DFT results

According to DFT-r2SCAN, KNaMnO2 (Cccm) has a ρ<sub>calc</sub> of 3.25 g cm⁻³, an E<sub>hull</sub> (compound itself excluded from the hull) of 26 meV atom⁻¹ and an atomisation energy per atom of 3.80 eV/atom.
According to DFT-PBE, orthorhombic K-Au-Sn compound KAu<sub>3</sub>Sn<sub>3</sub> (Pmmn, orthorhombic) has a net magnetization of 0.00 μ_B/atom.
According to DFT-r2SCAN, tetragonal Gd-Ag-Cd compound Gd<sub>2</sub>Ag<sub>2</sub>Cd (P4/mbm, tetragonal) has a cell volume per atom of 24.4 Å³/atom.
According to r2SCAN+rVV10, rhombohedral Fe1 P1 Se3 (R-3, rhombohedral) has a net magnetization of 0.00 μ_B/atom.
At the DFT-PBE level, monoclinic Cm<sub>2</sub>Mo<sub>3</sub>Si<sub>4</sub> (P2<sub>1</sub>/c, monoclinic) shows a ρ<sub>calc</sub> of 9.64 g cm⁻³, an atomisation energy per atom of 5.40 eV/atom and a Fermi-level density of states of 0.55 per eV per atom.
According to G₀W₀@r2SCAN (with r2SCAN's spin-orbit coupling added), CsLi3Te2 (P4/nmm) has a calculated G0W0+SOC direct band gap of 3.75 eV and a calculated offset of the smallest direct gap above the band gap in G0W0 with SOC of 0.00 eV.
According to DFT-r2SCAN, trigonal Sc-Ru-In compound Sc<sub>3</sub>RuIn<sub>2</sub> (P-3m1, trigonal) (NM calculation) has a bulk modulus B<sub>0</sub> of 99 GPa.
In the lab, SrO (Fm-3m) shows a volume of 17.18 Å³/atom (diffraction). At the DFT-r2SCAN level, trigonal strontium oxide SrO (P3m1, trigonal) shows a cell volume per atom of 19.1 Å³/atom.
According to DFT-HSE06, Li2Ge2O5 (Ccc2) has a calculated smallest direct band-gap energy E<sub>g</sub>,dir of 5.48 eV.
According to r2SCAN+rVV10, rhombohedral strontium titanium fluoride SrTiF<sub>6</sub> (R-3, rhombohedral) has a cell volume per atom of 15.0 Å³/atom.
At the r2SCAN+U level, trigonal Bi1 Mn3 O18 Sb5 (P3, trigonal) shows a formation enthalpy of -1.69 eV/atom.
According to DFT-r2SCAN, LiNbMoO6 (P-421m) has a ρ<sub>calc</sub> of 4.80 g cm⁻³, an E<sub>hull</sub> (compound itself excluded from the hull) of 4 meV atom⁻¹ and an atomisation energy per atom of 5.89 eV/atom.
At the r2SCAN+rVV10 level, Y2Ni2Al (Immm) shows a cell volume per atom of 18.5 Å³/atom.
At the DFT-r2SCAN level, monoclinic magnesium manganese arsenide MgMn<sub>2</sub>As<sub>2</sub> (Cm, monoclinic) shows a formation enthalpy of -0.46 eV/atom.
At the DFT-r2SCAN level, orthorhombic La1 Mn2 N1 Si1 (Cmcm, orthorhombic) shows a cell volume per atom of 16.0 Å³/atom.
According to DFT-r2SCAN, monoclinic iron nickel boride Fe<sub>2</sub>NiB<sub>3</sub> (P2<sub>1</sub>/m, monoclinic) has a spontaneous volume magnetostriction ω<sub>s</sub> relative to the non-magnetic state of 4.19 % and a magnetic deformation Σ<sub>M</sub> of 2.46 %.
According to DFT-r2SCAN, cubic rubidium tungsten nitride RbWN<sub>2</sub> (Fd-3m, cubic) has a ρ<sub>calc</sub> of 6.03 g cm⁻³, an atomisation energy per atom of 5.12 eV/atom and a Fermi-level density of states of 0.39 per eV per atom.
According to DFT-r2SCAN, tetragonal rubidium strontium arsenide RbSrAs (P4/nmm, tetragonal) has a cell volume per atom of 39.7 Å³/atom.
According to DFT-r2SCAN, V2Ni7Ge (C2/m) has a formation enthalpy of -0.23 eV/atom.
Experimentally, LiInF4 (Pbcn) has a volume of 11.54 Å³/atom (diffraction). According to DFT-r2SCAN, LiInF4 (I41/a) has a cell volume per atom of 10.9 Å³/atom.
At the DFT-PBE level, trigonal B1 Br1 Eu2 O3 (P-3m1, trigonal) shows a formation enthalpy of -2.65 eV/atom.
According to rev-vdW-DF2, 2H-WSe<sub>2</sub> (P6<sub>3</sub>/mmc, hexagonal) has a net magnetization of 0.00 μ_B/atom.
When K3Ni2O4 (Cmcm) is measured, the volume is 16.02 Å³/atom (diffraction). At the DFT-PBE level, orthorhombic potassium nickel oxide K<sub>3</sub>Ni<sub>2</sub>O<sub>4</sub> (Cmcm, orthorhombic) shows a cell volume per atom of 16.7 Å³/atom.
According to DFT-PBE, monoclinic sodium neptunium oxide Na<sub>5</sub>NpO<sub>6</sub> (C2/m, monoclinic) has a formation enthalpy of -2.09 eV/atom.